Simulation summary

In2Ga5As5Sb2 [R3m, #160], P = 2 GPa / optPBE-vdW / volume 26.6 Å³ per atom
Mn3Pt5 [P2/m, #10], +1% isotropic strain within the (001) plane / PBEsol / longest distance from Mn to its first shell of neighbours 2.785 Å / strain normal to the (001) plane -0.702 %
Ca3GdNP2 [Immm, #71] / PBEsol+SOC / largest spin moment on one atom 6.714 μB / largest orbital moment on one atom, in size 0.032 μB
MgTe [F-43m] / GW (G0W0@PBE) / computed smallest direct gap 3.711 eV; vs lab value: band gap 3.4 eV (zincblende, direct, low temperature)
ordered SnSe0.5Te0.5 [Pmn21, #31], +1.6% strain applied along the [100] axis / r2SCAN+rVV10 / lattice constant a 4.340 Å / lattice constant b 11.90 Å / lattice constant c 4.665 Å / density 6.118 g/cm³ / mean distance to the nearest neighbour 2.847 Å / shortest distance from Sn to its first shell of neighbours 2.731 Å
CrSbS2 [C2/m, #12] / PBEsol (remark: doubtful: it relaxed to a cell whose proportions differ from the given one's by over 8%) / formation energy -0.50 eV per atom
barium magnesium fluoride [Cmcm, #63], +2% strain applied along the [010] axis / r²SCAN / computed smallest direct gap 8.089 eV; vs lab value: unstrained BaMgF4 (Cmc21): optical gap 9.5 eV (absorption onset from transmission and excitation spectra)
V3Rh [Pm-3n, #223] / RPA@r2SCAN / formation energy -0.35 eV per atom
Pb4CdS2Se3 [R-3m] / PET-OMat-S (machine-learned potential) / lowest optical phonon at the zone centre (negative if imaginary) 30.65 cm⁻¹
V2NbIr3 [P4/mmm, #123] / SevenNet-0 (machine-learned potential) / bulk modulus 255 GPa
CoPt5Si3 [I-4m2] / HSE06 / volume 14.6 Å³ per atom
C6H11NO2 [Pna21, #33] / r2SCAN+D3(BJ) / lattice constant a 10.74 Å / lattice constant b 6.073 Å / lattice constant c 9.382 Å / density 1.402 g/cm³ / mean distance to the nearest neighbour 1.110 Å / shortest distance from O to its first shell of neighbours 1.258 Å
Nb2Rh2InSb [I-42d, #122] / PET-OMAD-S (machine-learned potential) / formation energy -0.42 eV per atom
ordered TaS4I0.5Cl0.5 [C2, #5] / rev-vdW-DF2 / formation energy -0.72 eV per atom
PdSn3 [Pmmn, #59], +0.5% isotropic strain within the (001) plane / r²SCAN / longest distance from Pd to its first shell of neighbours 2.805 Å / strain normal to the (001) plane -0.550 %
YSc2InN4 [Cm] / PBEsol / lowest optical phonon at the zone centre (negative if imaginary) 122.2 cm⁻¹ / mean electronic relative permittivity 9.652 / long-wavelength refractive index (mean over directions) 3.107